[r2SCAN] monoclinic Zr2S3 (space group C2/m): pressure derivative of the highest mode frequency = 6.1 cm-1/GPa, Grüneisen parameter γ_i of the highest-wavenumber mode = 1.34, minimum phonon Gruneisen parameter with a low-frequency cutoff of 50 cm-1 = 0.74, K = 84 GPa
[r2SCAN] L12 Cu3Al (space group Pm-3m): pressure derivative of the highest mode frequency = 4.0 cm-1/GPa, Grüneisen parameter γ_i of the highest-wavenumber mode = 1.97, minimum phonon Gruneisen parameter with a low-frequency cutoff of 50 cm-1 = 1.97, K = 151 GPa
[r²SCAN+rVV10] rhombohedral KCd4As3 (space group R-3m): pressure derivative of the highest mode frequency = 4.2 cm-1/GPa, Grüneisen parameter γ_i of the highest-wavenumber mode = 0.84, minimum phonon Gruneisen parameter with a low-frequency cutoff of 50 cm-1 = 0.84, K = 40 GPa
[r2SCAN] hexagonal Na6CoS4 (space group P63mc): pressure derivative of the highest mode frequency = 8.7 cm-1/GPa, Grüneisen parameter γ_i of the highest-wavenumber mode = 0.98, minimum phonon Gruneisen parameter with a low-frequency cutoff of 50 cm-1 = 0.2, K = 35 GPa
[r2SCAN] L10 NbIr: pressure derivative of the highest mode frequency = 2.1 cm-1/GPa, Grüneisen parameter γ_i of the highest-wavenumber mode = 2.75, minimum phonon Gruneisen parameter with a low-frequency cutoff of 50 cm-1 = 2.75, K = 274 GPa; vs experiment: bulk modulus = 301 GPa (CuAu type)
[r2SCAN] Heusler alloy Ru2TiGe: pressure derivative of the highest mode frequency = 2.1 cm-1/GPa, Grüneisen parameter γ_i of the highest-wavenumber mode = 2.08, minimum phonon Gruneisen parameter with a low-frequency cutoff of 50 cm-1 = 1.88, K = 248 GPa
[r2SCAN] CaGe(BO3)2 (space group R-3): pressure derivative of the highest mode frequency = 5.0 cm-1/GPa, Grüneisen parameter γ_i of the highest-wavenumber mode = 0.53, minimum phonon Gruneisen parameter with a low-frequency cutoff of 50 cm-1 = -0.11, K = 134 GPa
[r2SCAN] Gd2Ti4O11 (space group C2/c): pressure derivative of the highest mode frequency = 3.4 cm-1/GPa, Grüneisen parameter γ_i of the highest-wavenumber mode = 0.60, minimum phonon Gruneisen parameter with a low-frequency cutoff of 50 cm-1 = -0.16, K = 148 GPa
[r2SCAN] rhombohedral Ir3S8 (space group R-3): pressure derivative of the highest mode frequency = 3.3 cm-1/GPa, Grüneisen parameter γ_i of the highest-wavenumber mode = 0.94, minimum phonon Gruneisen parameter with a low-frequency cutoff of 50 cm-1 = -0.5, K = 124 GPa
[r2SCAN] orthorhombic Cu(NO3)2 (space group Pmn21): pressure derivative of the highest mode frequency = -1.1 cm-1/GPa, Grüneisen parameter γ_i of the highest-wavenumber mode = -0.01, minimum phonon Gruneisen parameter with a low-frequency cutoff of 50 cm-1 = -0.02, K = 16 GPa
[r2SCAN] hexagonal Ba3V2O3S4 (space group P63): pressure derivative of the highest mode frequency = 4.7 cm-1/GPa, Grüneisen parameter γ_i of the highest-wavenumber mode = 0.27, minimum phonon Gruneisen parameter with a low-frequency cutoff of 50 cm-1 = 0.24, K = 49 GPa
[r²SCAN+U] triclinic MgFe(CO3)2 (space group P-1): pressure derivative of the highest mode frequency = 4.4 cm-1/GPa, Grüneisen parameter γ_i of the highest-wavenumber mode = 0.35, minimum phonon Gruneisen parameter with a low-frequency cutoff of 50 cm-1 = -0.04, K = 116 GPa
[r2SCAN] CuGaS2 (space group Pmn21): pressure derivative of the highest mode frequency = 5.6 cm-1/GPa, Grüneisen parameter γ_i of the highest-wavenumber mode = 1.07, minimum phonon Gruneisen parameter with a low-frequency cutoff of 50 cm-1 = -0.8, K = 78 GPa; vs experiment: CuGaS2 (I-42d): bulk modulus = 96 GPa
[r2SCAN] hexagonal GdFe4B (space group P6/mmm): pressure derivative of the highest mode frequency = 6.3 cm-1/GPa, Grüneisen parameter γ_i of the highest-wavenumber mode = 1.53, minimum phonon Gruneisen parameter with a low-frequency cutoff of 50 cm-1 = 0.34, K = 146 GPa
[r²SCAN+rVV10] monoclinic Ba2SiTe4 (space group P21/m): pressure derivative of the highest mode frequency = 5.2 cm-1/GPa, Grüneisen parameter γ_i of the highest-wavenumber mode = 0.37, minimum phonon Gruneisen parameter with a low-frequency cutoff of 50 cm-1 = 0.2, K = 26 GPa
[r2SCAN] BaIr2P2 (space group I4/mmm): pressure derivative of the highest mode frequency = 2.8 cm-1/GPa, Grüneisen parameter γ_i of the highest-wavenumber mode = 0.66, minimum phonon Gruneisen parameter with a low-frequency cutoff of 50 cm-1 = 0.66, K = 102 GPa
[r²SCAN+rVV10] tetragonal CaAl2Te4 (space group P4/nbm): pressure derivative of the highest mode frequency = 5.0 cm-1/GPa, Grüneisen parameter γ_i of the highest-wavenumber mode = 0.41, minimum phonon Gruneisen parameter with a low-frequency cutoff of 50 cm-1 = 0.2, K = 31 GPa
[r2SCAN] alpha-BaZr(PO4)2 (space group C2/m): pressure derivative of the highest mode frequency = 4.0 cm-1/GPa, Grüneisen parameter γ_i of the highest-wavenumber mode = 0.18, minimum phonon Gruneisen parameter with a low-frequency cutoff of 50 cm-1 = -3.1, K = 53 GPa
[r2SCAN] orthorhombic IrSi: pressure derivative of the highest mode frequency = 1.8 cm-1/GPa, Grüneisen parameter γ_i of the highest-wavenumber mode = 0.87, minimum phonon Gruneisen parameter with a low-frequency cutoff of 50 cm-1 = 0.3, K = 215 GPa
[r2SCAN] cubic TaO (space group Pm-3m): pressure derivative of the highest mode frequency = 4.8 cm-1/GPa, Grüneisen parameter γ_i of the highest-wavenumber mode = 2.63, minimum phonon Gruneisen parameter with a low-frequency cutoff of 50 cm-1 = -0.54, K = 281 GPa
[r2SCAN] monoclinic Cu2HgSiSeS3 (space group Cm): pressure derivative of the highest mode frequency = 8.3 cm-1/GPa, Grüneisen parameter γ_i of the highest-wavenumber mode = 1.28, minimum phonon Gruneisen parameter with a low-frequency cutoff of 50 cm-1 = 0.9, K = 76 GPa
[r2SCAN] tetragonal NdB4 (space group P4/mbm): pressure derivative of the highest mode frequency = 8.5 cm-1/GPa, Grüneisen parameter γ_i of the highest-wavenumber mode = 1.36, minimum phonon Gruneisen parameter with a low-frequency cutoff of 50 cm-1 = 0.47, K = 180 GPa
[r2SCAN] tetragonal La4Al3O10 (space group I4/mmm): pressure derivative of the highest mode frequency = 4.9 cm-1/GPa, Grüneisen parameter γ_i of the highest-wavenumber mode = 1.43, minimum phonon Gruneisen parameter with a low-frequency cutoff of 50 cm-1 = 0.84, K = 195 GPa
[r2SCAN] A-type Dy2O3: pressure derivative of the highest mode frequency = 4.0 cm-1/GPa, Grüneisen parameter γ_i of the highest-wavenumber mode = 1.20, minimum phonon Gruneisen parameter with a low-frequency cutoff of 50 cm-1 = 0.91, K = 153 GPa; vs experiment: Dy2O3 (Ia-3): bulk modulus = 150 GPa (293 K)